Calculated properties

* InAl3P2Sb2 [C2], on the lattice of InGa3P2Sb2: MACE-MPA-0 (machine-learned potential) softest optical mode frequency at q = 0 (negative if unstable) 73.93 cm⁻¹
* AgY2ScC [#123]: PBEsol formation energy from the elements -0.33 eV atom⁻¹
* Sr2STe [#123]: PET-OMAD-S+D3(BJ) (machine-learned potential) softest optical mode frequency at q = 0 (negative if unstable) 52.42 cm⁻¹
* Cr2MoCo [Fm-3m]: MACE-MPA-0 (machine-learned potential) volume 12.7 Å3/atom
* SrVNiAs2 [I-4m2]: PBEsol cell length a 3.933 Å, c 12.22 Å, calculated density 6.099 g/cm^3, mean nearest-neighbor separation 2.564 Å
* Na2AgSb [#63]: DSH theoretical direct gap Eg,dir 1.238 eV
* BaCd2O3 [#164]: PET-OMAD-S (machine-learned potential) C44 42.25 GPa, VRH Poisson's ratio 0.350, longitudinal wave velocity of the polycrystalline aggregate 4.645 km/s, vt (polycrystal) 2.229 km/s, Debye temperature from elastic constants 301.9 K
* GeSiCSn [P3m1]: HSE06 average DOS within approximately ±0.2 eV of the Fermi level 0.016 states/eV per atom
* CuGaW2O6 [#146], +0.8% equibiaxial strain in (0001): PBEsol theoretical band gap 0.00 eV
* zinc metagermanate (ZnGeO3) [#38]: LDA volume 13.7 Å3/atom
* Ga4Se3S [#186], +2.4% equibiaxial strain in (0001): HSE06+D3(BJ) (remark: without LO-TO splitting) highest phonon wavenumber at q = 0 (without LO–TO splitting) 329 cm⁻¹ [observed: unstrained Ga4Se3S (alloy, P-6m2): highest zone-centre phonon 324.9 cm⁻¹ (300 K, Raman scattering)]
* magnesium orthogermanate (Mg2GeO4) [#74]: rigid-ion Morse (force field) arithmetic mean of the Voigt and Reuss shear moduli 70.61 GPa, E_Hill 184.9 GPa, energy difference ΔE with respect to the Fd-3m phase 71.99 meV/atom, VRH Poisson's ratio 0.309, longitudinal wave velocity of the polycrystalline aggregate 7.824 km/s, vt (polycrystal) 4.110 km/s [observed: Mg2GeO4 (olivine structure, Pnma): longitudinal speed of sound 7.4 km/s (polycrystal, bulk density 3.97 g/cm3), transverse speed of sound 4.16 km/s (polycrystal, bulk density 4.038 g/cm3); Mg2GeO4 (spinel, Fd-3m): shear modulus 110 GPa (single crystal, 298 K)]
* Sc2S2Te [#71]: r2SCAN longest S bond length in the first coordination shell 2.578 Å
* Ga4Al3N7 [#160]: PET-OMAD-S (machine-learned potential) softest optical mode frequency at q = 0 (negative if unstable) 71.38 cm⁻¹, lattice thermal conductivity at room temperature, averaged over x, y and z 102.9 W/(m K), κL perpendicular to c at room temperature 122.2 W/(m K), lattice thermal conductivity parallel to c (300 K) 64.17 W/(m K), isotopically pure lattice thermal conductivity κ_pure at room temperature, averaged over x, y and z 112.8 W/(m K)
* NbTiN [#157]: TM average DOS within approximately ±0.2 eV of the Fermi level 0.453 states/eV per atom
* ScSbS2 [C2/c]: OFR2 theoretical band gap 0.00 eV